First-principles data

r²SCAN predicts that orthorhombic Sn4SrSe2S3 in Immm has a volume of 26.5 Å³/atom. SG4 gives orthorhombic Ru2Ti in Cmmm a volume of 14.1 Å³/atom. r2SCAN-L predicts that hexagonal AgPdSr2P2 in P-6m2 has a volume of 22.8 Å³/atom. GAM predicts that tetragonal InAg2BS4 in I-4 has a volume of 21.5 Å³/atom. r²SCAN gives tetragonal Cd2SiO4 in I-42d a volume of 13.8 Å³/atom. mBEEF gives tetragonal AgLaSi in I41md ((001)-plane biaxial strain: +2.4%) a volume of 24.3 Å³/atom. In the lab, unstrained BP (F-43m) shows a volume of 11.68 Å³/atom (diffraction). PBEsol gives wurtzite BP in P63mc (+0.8% uniaxial strain along [0001]) a volume of 11.6 Å³/atom. r²SCAN gives delta-Al3Ni2 a volume of 13.5 Å³/atom. rMS-RPBEl predicts that trigonal Mg2Cd2SSe3 in P3m1 has a volume of 27.5 Å³/atom. PBEsol gives tetragonal Si3Ge2Sn in I-4m2 (uniaxially strained by -1.2% along [001]) a volume of 22.9 Å³/atom. r²SCAN predicts that LaAgZn2 in R-3m has a volume of 21.9 Å³/atom. PBEsol predicts that NaLiPd3O4 in Imm2 has a volume of 11.8 Å³/atom. PBEsol gives tetragonal Ni2LuYSb2 in P-4m2 (superlattice period 1 + 1) a volume of 20.1 Å³/atom. AM05 predicts that orthorhombic NbB4 in Immm has a volume of 8.9 Å³/atom. HSE06 predicts that rhombohedral MoHfC2 in R3m has a volume of 11.3 Å³/atom. HSE06 predicts that WRuCoNi in Pmmm (remark: doubtful) has a volume of 12.7 Å³/atom.